First-principles data

We ran LAK on Tl₂Cu₂SnS₄ [Ibam, orthorhombic] and found that its calculated band gap in LAK is 0.58 eV. In experiments on it, the band gap is 1.4 eV (powder).